Within MACE-MPA-0 (machine-learned potential), Ba2CuO3 (Immm) is found to have an atomic volume of 17.5 Å^3/atom. Within DFT-r2SCAN, orthorhombic ordered Ga0.8Al0.2Sb0.6As0.4 (Imm2) is found to have an atomic volume of 26.4 Å^3/atom. Within PET-MAD-S 1.6 (machine-learned potential), rock-salt NbC (Fm-3m) is found to have an atomic volume of 11.4 Å^3/atom. When it is measured, the volume is 11.16 Å³/atom (diffraction). Ce (Fm-3m) was studied in PET-OMat-S (machine-learned potential), where its atomic volume equals 26.4 Å^3/atom. In the lab, Ce (P63/mmc) shows a volume of 34.38 Å³/atom (diffraction). In5GaTe3Se3 (Cm) was studied in PET-OMat-S+D3(BJ) (machine-learned potential), where its atomic volume equals 31.4 Å^3/atom. Within SevenNet-0 (machine-learned potential), orthorhombic ordered Hf0.5Zr0.5MoW (Imm2) is found to have an atomic volume of 18.5 Å^3/atom. tetragonal LaVO4 (I41/amd) was studied in PET-OMat-S+D3(BJ) (machine-learned potential), where its atomic volume equals 15.3 Å^3/atom. Measurements on LaVO4 (P21/c) find a volume of 13.91 Å³/atom (diffraction). Within Stillinger-Weber (force field), Te1 Zn1 is found to have an atomic volume of 28.4 Å^3/atom. Experiment gives it a volume of 28.22 Å³/atom (diffraction). orthorhombic ordered Sn0.5Si0.25Ge0.25O2 (Imm2) was studied in MACE-MPA-0 (machine-learned potential), where its atomic volume equals 10.7 Å^3/atom. Within PET-OMat-S (machine-learned potential), monoclinic Fe1 Pd1 Si2 (P21) is found to have an atomic volume of 12.5 Å^3/atom. Within PBE+D3(BJ), monoclinic Nb1 S4 Sc1 (P2/m) is found to have an atomic volume of 19.7 Å^3/atom. cubic F3 Sc1 (Pm-3m) was studied in PET-MAD-S 1.6 (machine-learned potential), where its atomic volume equals 16.4 Å^3/atom. Experiment gives it a volume of 16.15 Å³/atom (300 K, diffraction). Within DFT-PBE, Ba2Sn2Hf3ZrO12 (Cm) is found to have an atomic volume of 14.8 Å^3/atom. Mg2Hf2ZrTiO10 (Cm) was studied in MACE-MPA-0 (machine-learned potential), where its atomic volume equals 13.2 Å^3/atom. Within SevenNet-l3i5 (machine-learned potential), corundum-type Ga2O3 is found to have an atomic volume of 10.1 Å^3/atom. Experiment gives Ga2O3 (C2/m) a volume of 10.44 Å³/atom (273 K, diffraction). Within DFT-PBE, C49 HfSi2 (Cmcm) is found to have an atomic volume of 16.4 Å^3/atom. As measured, HfSi2 (Cmcm) has a volume of 16.23 Å³/atom (diffraction). orthorhombic Ba2 Cd1 O6 Sr3 (Pmm2) was studied in DFT-PBEsol, where its atomic volume equals 17.4 Å^3/atom. Within DFT-PBEsol, rhombohedral Al1 Ga1 O3 (R3c) is found to have an atomic volume of 9.1 Å^3/atom. monoclinic Cd3 In2 O8 Si1 (Cm) was studied in SevenNet-0 (machine-learned potential), where its atomic volume equals 13.5 Å^3/atom. Within DFT-r2SCAN, monoclinic ordered Al0.625In0.375P0.375As0.25Sb0.375 (Pm) is found to have an atomic volume of 26.1 Å^3/atom. BiSc2N3 (Immm) was studied in DFT-PBE, where its atomic volume equals 13.4 Å^3/atom. tetragonal C1 Hf1 N2 Ti2 (I4/mmm) was studied in DFT-PBE, where its atomic volume equals 10.7 Å^3/atom. Al1 Sb1 was studied in DFT-PBEsol, where its atomic volume equals 29.2 Å^3/atom. Experimentally, it has a volume of 28.86 Å³/atom (diffraction). Within MACE-MPA-0+D3(BJ) (machine-learned potential), monoclinic ordered WS0.5Se1.5 (P21/m) is found to have an atomic volume of 20.0 Å^3/atom. Within DFT-r2SCAN, cubic Cl6 Cs2 Pb1 Sn1 (Fm-3m) is found to have an atomic volume of 35.4 Å^3/atom. monoclinic ordered Bi2Se1.5Te1.5 (C2/m) was studied in r²SCAN+D3(BJ), where its atomic volume equals 32.0 Å^3/atom. SeS2 (C2) was studied in revPBE+D3(BJ), where its atomic volume equals 22.1 Å^3/atom. rhombohedral ordered In0.5Al0.5P0.5Sb0.5 (R3m) was studied in PET-OMat-S (machine-learned potential), where its atomic volume equals 28.0 Å^3/atom. cubic Gd1 Pd3 (Pm-3m) was studied in DFT-PBEsol, where its atomic volume equals 16.9 Å^3/atom. As measured, it has a volume of 16.98 Å³/atom (diffraction). monoclinic Cu4 Ni1 (C2/m) was studied in EAM (force field), where its atomic volume equals 11.7 Å^3/atom. Within PET-OMat-S (machine-learned potential), simple cubic Bi (Pm-3m) is found to have an atomic volume of 35.3 Å^3/atom. As measured, Bi (R-3m) has a volume of 34.99 Å³/atom (4 K, diffraction). monoclinic ordered NiGe0.5Si0.5 (P21/m) was studied in PET-OMat-S (machine-learned potential), where its atomic volume equals 12.9 Å^3/atom.